DFT (PBE) gives titanium orthosilicate (TiSiO4) (No. 65) an average electron effective mass of 0.84 m_e.
rigid-ion Morse (force field) predicts that Si2GeO6 (C222) (-0.8% biaxial strain in the (001) plane) has a strain energy of 0.782 meV/atom and a direction-averaged in-plane stress σip (positive for tension) of -1.057 GPa.
DFT (PBEsol) predicts that WAs (No. 186) (remark: doubtful: the cell is unstable against strain in DFT) has an elastic constant C11 of 112.2 GPa, an elastic constant C12 of 217.1 GPa, an elastic constant C13 of 147.3 GPa, an elastic constant C33 of 430.5 GPa and an elastic constant C44 of 13.12 GPa.
DFT (PBE) predicts that In3GaAs2P2 (No. 115) has a mean atomic volume of 26.5 Å³/atom.
PET-OMat-S+D3(BJ) (machine-learned potential) gives SnSiGe2 (No. 8) (uniaxially strained by -1% along [100]) a strain energy of 0.838 meV/atom and a uniaxial stress σ (positive in tension) of -1.083 GPa.
DFT (PBEsol) gives TiVSi2 (No. 71) a mean atomic volume of 13.4 Å³/atom.
SevenNet-l3i5 (machine-learned potential) predicts that BeY2As2Te (No. 187) has a mean atomic volume of 29.1 Å³/atom.
WC predicts that PdGe2 (No. 140) has a theoretical electronic band gap of 0.00 eV.
DFT-LDA predicts that magnesium sulfide (MgS) (No. 186) has a hole eff. mass (directional harmonic avg.) of 0.662 m_e.
DFT (PBEsol) gives NbW2MoTe8 (No. 187) a density of electronic states g(E) within roughly 0.4 eV on either side of the Fermi level of 0.277 states/eV per atom.
HSE06@PBE gives a 2D sheet of indium monoselenide (InSe) a theoretical direct gap Eg,dir of 2.471 eV.
MS2 gives PbTiBr6 (No. 146) (remark: doubtful: it includes the strain energy of another functional's geometry) a formation energy of -1.19 eV per atom.
Experimentally, CuScO2 (R-3m) has a volume of 12.75 Å³/atom (diffraction). DFT (PBE) predicts that delafossite copper scandium oxide (No. 166) has a mean atomic volume of 13.1 Å³/atom.
In experiments on KCl (Fm-3m), the volume is 31.15 Å³/atom (diffraction). DFT (PBEsol) predicts that rock-salt KCl (Fm-3m) has a mean atomic volume of 30.5 Å³/atom.
r2SCAN meta-GGA gives wurtzite indium phosphide (No. 186) a softest optical mode frequency at q = 0 (negative if unstable) of 53.88 1/cm.
SevenNet-l3i5 (machine-learned potential) gives Sr2H2ClBr (P4mm) (+4.5% shear strain between [110] and [001]) a strain energy of 2.790 meV/atom and a shearing stress of 0.932 GPa.
PBE+D3(BJ) gives Janus SnSSe (No. 156) a ρ_calc of 5.292 g/cm^3, a mean nearest-neighbour (NN) spacing of 2.643 Å, a length of lattice vector a of 3.753 Å, a cell parameter along the c axis of 5.909 Å and a ⟨dNN⟩ (Sn site, 6-fold coordination) of 2.657 Å.
DFT (PBE) gives YMn2O4 (No. 88) (remark: not the ground state) a formation energy of -2.32 eV per atom.
HSE06@PBE predicts that a 2D sheet of SnBiSbTe4 (in-plane uniaxial ε = +3%, ⊥ shortest lattice translation, other dimensions kept constant) has a theoretical direct gap Eg,dir of 1.045 eV.
In experiments on Fe2O3 (R-3c), the ordered moment is 5 μB (α, corundum, for Fe). DFT (PBE) gives α-Fe2O3 (R-3c) (remark: doubtful: the run may have ended in a false, metastable or unconverged electronic or spin state) a hole eff. mass (directional harmonic avg.) of 1.118 m_e and a max. atomic spin moment ms of 3.411 μ_B.
RPBE predicts that Sc2PbZrO6 (No. 31) has a theoretical direct gap Eg,dir of 3.135 eV.
DFT (PBEsol) gives HfVO4 (Pc) (no spin) a mean atomic volume of 10.4 Å³/atom.
LAK predicts that PbSiSb2 (No. 160) has a density of electronic states g(E) within roughly 0.2 eV on either side of the Fermi level of 0.230 states/eV per atom and a mean Fermi speed of 5.103 10⁵ m/s.
r2SCAN meta-GGA gives CdHgSTe (No. 123) a theoretical electronic band gap of 0.00 eV.
r2SCAN meta-GGA gives hafnium disilicide (HfSi2) (No. 71) a density of electronic states g(E) within roughly 0.2 eV on either side of the Fermi level of 0.485 states/eV per atom, a mean Fermi speed of 6.482 10⁵ m/s and a ΔE (vs. Fddd phase) of 194.5 meV/atom.
DFT (PBE) predicts that BiCuSeO (No. 129) (pressurized to 16 GPa) has a mean atomic volume of 15.3 Å³/atom.
r2SCAN meta-GGA predicts that Pb2TiSnO6 (No. 123) (pressurized to 2.5 GPa) has a theoretical electronic band gap of 2.20 eV.
DFT (PBEsol) predicts that V3Sb2Se3 (No. 189) (in the V3As2Se3 lattice) has a density of electronic states g(E) within roughly 0.2 eV on either side of the Fermi level of 0.792 states/eV per atom, a near-EF spin polarization of 35.58 % and a max. atomic spin moment ms of 0.876 μ_B.
GFN1-xTB (tight binding) gives CSi7 (No. 38) (ε = +1% along [010], all other strain components zero) a density of electronic states g(E) within roughly 0.2 eV on either side of the Fermi level of 0.129 states/eV per atom, a strain energy of 1.078 meV/atom and a uniaxial stress σ (positive in tension) of 1.807 GPa.
DFT (PBEsol) predicts that CaLiBi (No. 129) has a mean atomic volume of 25.8 Å³/atom.
r2SCANh predicts that dysprosium tantalate (DyTaO4) (No. 13) (remark: not the ground state) has a total magnetic moment per atom of 0.83 Bohr magnetons per atom.
DFT (PBEsol) gives Li3NbS4 (No. 215) ((001) in-plane biaxial strain of +2.25%) (remark: doubtful) a hole eff. mass (directional harmonic avg.) of 2.048 m_e.